Simulation summary

Crystal & Symmetry & Case & Theory & Remark & Result & measured \\
\hline
chalcopyrite zinc silicon phosphide & I4̄2d, tetragonal & - & B3LYP & - & lattice constant a 5.463 Å; lattice constant c 10.585 Å & a = 5.399, c = 10.45 Å (chalcopyrite, single crystal X-ray diffraction) \\
CsErZnTe₃ & Cmcm, orthorhombic & using the r2SCAN-rVV10 relaxed structure & r2SCAN+rVV10 with independent particles and HSE06's gap, where absorption reaches 1 per μm & 4f levels left out & theoretical optical gap 2.32 eV & band gap 2.12 eV (approximate value) \\
RbCoF3 & Pm-3m & - & LDA & the same as without the splitting, since it is a metal in LDA & highest phonon at Γ with LO-TO splitting 429 cm⁻¹ & - \\
alpha-lithium nitride & - & - & HSE06 & - & theoretical band gap 2.03 eV & band gap 2.2 eV (300 K) \\
rock salt lanthanum monoselenide & - & - & r2SCAN+rVV10 & - & volume 28.1 Å³/atom & volume 27.82 Å³/atom (diffraction) \\
tetragonal barium molybdate & - & - & MS2 & - & volume 16.7 Å³/atom & volume 16.67 Å³/atom (298 K, diffraction) \\
rock salt calcium selenide & Fm3̄m, cubic & - & LDA & - & static dielectric constant 11.8 & static permittivity 7.8 \\
nickel oxide & Fm3̄m, cubic & - & revPBE & - & electronic permittivity 15.4 & electronic permittivity 5.43 \\
chalcopyrite copper gallium diselenide & - & - & LDA & - & lattice constant a 5.508 Å; lattice constant c 10.959 Å & a = 5.618 Å \\
zircon erbium orthovanadate & - & - & r2SCAN0 & - & lattice constant a 7.021 Å; lattice constant c 6.202 Å & a = 7.098, c = 6.272 Å (diffraction) \\
NiPS3 & C2/m & - & r²SCAN & - & lattice constant c 6.901 Å; cell angle β 106.73 degrees & c = 6.632 Å (on the paper's own axes) \\
C15 ZrMo₂ & - & - & PBEsol & - & net magnetic moment 0.00 μB/atom & - \\
rhenium tetraboride & P6₃/mmc, hexagonal & - & LDA & - & bulk modulus 336 GPa & - \\
CoBr2 & P-3m1 & on the r2SCAN+U+rVV10 structure & r2SCANh & - & theoretical least direct gap 3.00 eV & CoBr2 (P-3m1): band gap 3.0 eV (film, 1 layer, scanning tunnelling spectroscopy) \\
LaAl & Cmcm, orthorhombic & - & LAK & - & formation energy -0.43 eV/atom & - \\
fersmite (calcium metaniobate) & - & - & revPBE+D3 & - & lattice constant a 14.997 Å; lattice constant b 5.793 Å; lattice constant c 5.223 Å & a = 14.94, b = 5.73, c = 5.22 Å (single crystal, single-crystal X-ray photographs, on the paper's own axes) \\